Task: estimate the r2SCAN meta-GGA result for RbZn2BO3Br2 (R32, no. 155).
Answer: me* 0.44 m₀

Task: estimate the DFT-LDA result for FeB-type HfSi.
Answer: density of states N(E) averaged over approximately EF ± 0.2 eV 0.220 states/eV per atom

Q: What does r2SCAN meta-GGA give for Na2Ni2Zn4O7 (P42/mnm)?
A: The net spin moment is 0.0 μ_B/atom.

Task: estimate the PW91 result for MnSb2FeO6 (R3, no. 146) (remark: doubtful: it includes the strain energy of another functional's geometry).
Answer: formation energy -1.3 eV per atom

Q: What does r2SCAN meta-GGA give for orthorhombic CaH2?
A: The formation energy is -0.7 eV per atom.
In the lab, CaH2 (Pnma) shows a formation enthalpy of -186.2 kJ/mol (298 K).

Q: What does DFT (PBEsol) give for Ga2Al2GeO8 (C2/m, no. 12) (on the lattice of Ga2Al2SiO8) (remark: without LO-TO splitting)?
A: The maximum zone-center phonon frequency (no LO-TO splitting) is 902 cm⁻¹.

Task: estimate the PET-OMat-S (machine-learned potential) result for ordered Hf0.5Ti2.5WC4 (C2/m, no. 12) (+1.12% shear strain between [010] and [001]).
Answer: E_strain 0.780 meV per atom and shear stress 2.097 GPa

Task: estimate the MACE-MPA-0 (machine-learned potential) result for AlBiSc2O6 (R32, no. 155).
Answer: incompressibility 135 GPa

Q: What does DFT (PBE) give for SnWO5 (Pm, no. 6) (-2.4% uniaxial strain along [001])?
A: The average volume per atom is 14 Å3/atom.

Task: estimate the DFT (PBE) result for PtFe2 (P-3m1, no. 164).
Answer: average volume per atom 14 Å3/atom

Task: estimate the MS2 result for Ag3Sn (Pm-3m, no. 221).
Answer: density of states N(E) averaged over approximately EF ± 0.2 eV 0.306 states/eV per atom and Fermi velocity averaged over the Fermi surface 11.54 10⁵ m/s

Task: estimate the SevenNet-l3i5 (machine-learned potential) result for TiTa2Nb2N5 (C2/m, no. 12) (+1% biaxial strain in the (001) plane).
Answer: E_strain 2.747 meV per atom and mean in-plane stress σ∥ (positive = tensile) 4.023 GPa

Q: What does DFT (PBEsol) give for Ba2PbSnO6 (P4/mmm, no. 123) (+1% uniaxial strain along [110], other dimensions held) (remark: doubtful: the average over energy may be far from the value at the Fermi level itself, and can even change the other way)?
A: The density of states N(E) averaged over approximately EF ± 0.2 eV is 0.225 states/eV per atom.

Q: What does DFT (PBEsol) give for TaNbCN (P3m1, no. 156) (-3.6% biaxial strain in the (10-10) plane, other dimensions held)?
A: The density of states N(E) averaged over approximately EF ± 0.2 eV is 0.578 states/eV per atom, the Fermi velocity averaged over the Fermi surface is 4.099 10⁵ m/s, the E_strain is 62.38 meV per atom and the mean in-plane stress σ∥ (positive = tensile) is -22.19 GPa.

Q: What does DFT (PBE) give for Nb3TiO8 (C2/m, no. 12)?
A: The formation energy is -2.7 eV per atom.

Task: estimate the PBEsol+D3(BJ) result for Mg5ZnO6 (Cmmm, no. 65) (at 12 GPa).
Answer: theoretical electronic band gap 3.3 eV

Q: What does DFT (PBEsol) give for ordered Ge0.9Si0.1 (R3m, no. 160)?
A: The average volume per atom is 23 Å3/atom.

Q: What does PET-MAD-S 1.6 (machine-learned potential) give for chalcopyrite ZnGeAs2 (-1.5% biaxial strain in the (110) plane)?
A: The E_strain is 4.467 meV per atom and the mean in-plane stress σ∥ (positive = tensile) is -2.159 GPa.

Task: estimate the MACE-MPA-0 (machine-learned potential) result for CdZnSSe (Pmm2) (+2.25% biaxial strain in the (100) plane).
Answer: lowest optical phonon frequency at Γ (imaginary shown as negative) 58.08 cm⁻¹

Q: What does DFT (PBE) give for PtNi2TeO6 (R3, no. 146) (-2.4% uniaxial strain along [11-20], other dimensions held)?
A: The average distance from each atom to its closest neighbor is 2.047 Å, the shortest Ni nearest-neighbour distance is 2.022 Å and the first-shell Ni bond distance (max.) is 2.129 Å.

Q: What does DFT (PBE) give for ZrTiN (Cmmm, no. 65) (+2% uniaxial strain along [010])?
A: The density of states N(E) averaged over approximately EF ± 0.2 eV is 0.579 states/eV per atom, the E_strain is 5.506 meV per atom and the uniaxial stress (tension positive) is 5.852 GPa.

Q: What does DFT (PBE) give for Sm2Fe12P7 (P-6, no. 174) (remark: 4f levels left out)?
A: The theoretical Eg sampled on the k-grid (possibly larger than the full-zone gap, set to 0 when less than 0.1 eV) is 0.00 eV.

Q: What does r2SCAN meta-GGA give for Zr10CrSb5 (I422, no. 97) (+2% uniaxial strain along [110])?
A: The density of states N(E) averaged over approximately EF ± 0.4 eV is 0.746 states/eV per atom.

Task: estimate the DFT (PBEsol) result for ordered Ti0.5Zr0.5O2 (R-3m, no. 166).
Answer: me* 0.92 m₀

Q: What does DFT (PBEsol) give for cotunnite (PbCl2) (+3.6% biaxial strain in the (010) plane)?
A: The E_strain is 5.991 meV per atom and the mean in-plane stress σ∥ (positive = tensile) is 1.011 GPa.

Q: What does r2SCAN meta-GGA give for V2CSi (R-3m, no. 166) (on the lattice of Nb2CSi)?
A: The density of states N(E) averaged over approximately EF ± 0.2 eV is 1.032 states/eV per atom and the Fermi velocity averaged over the Fermi surface is 2.923 10⁵ m/s.

Q: What does r2SCAN meta-GGA give for W2IrPt (Pmm2, no. 25) (-2.25% biaxial strain in the (100) plane)?
A: The theoretical electronic band gap is 0.0 eV.

Q: What does LAK give for ordered Si0.5Sn0.25Ge0.25 (P-4m2, no. 115)?
A: The theoretical electronic band gap is 0.7 eV.

Task: estimate the MACE-MPA-0 (machine-learned potential) result for MgPbPt6O8 (Pm-3, no. 200) (remark: without LO-TO splitting).
Answer: maximum zone-center phonon frequency (no LO-TO splitting) 526 cm⁻¹

Task: estimate the DFT (PBEsol) result for zinc-blende InN (remark: without LO-TO splitting).
Answer: maximum zone-center phonon frequency (no LO-TO splitting) 451 cm⁻¹
Experimentally, InN (F-43m) has a highest zone-centre phonon of 457 cm⁻¹ (film, Raman scattering).

Q: What does DFT (PBE) give for CuYS2 (I-42d, no. 122) (on the lattice of CuInS2) (remark: doubtful)?
A: The reciprocal of the direction-averaged inverse hole effective mass is 1.885 m₀.

Task: estimate the SCAN result for CoAgAl (P3m1, no. 156) (on the lattice of CoCuAl).
Answer: net spin moment 0.5 μ_B/atom